Formula & Symmetry & System & expt. & Method & V/N [Å3/atom] \\
\hline
hexagonal TiSSe & P63mc & - & - & PBE+D3(BJ) & 19.7 \\
tetragonal Fe6CoPt & P4/mmm & - & - & SevenNet-l3i5 (machine-learned potential) & 12.1 \\
BiSi2NbO8 & I-4m2 & +0.75% uniaxial strain along [001] & - & GGA-PBE & 11.9 \\
cubic Fe4Zn13Si4 & F-43m & - & - & GGA-PBE & 14.6 \\
monoclinic HfVNb2N4 & P2/m & - & - & GGA-PBEsol & 10.3 \\
NiAs-type titanium arsenide & - & initialized in the NiAs-type phase & - & r²SCAN & 17.7 \\
hexagonal titanium (Ti) & P6/mmm & +1.6% isotropic strain within the (11-20) plane & unstrained Ti (P63/mmc): volume 17.66 Å³/atom (diffraction) & GFN1-xTB (tight binding) & 18.5 \\
trigonal HfW2N3 & P-3m1 & - & - & GGA-PBEsol & 10.4 \\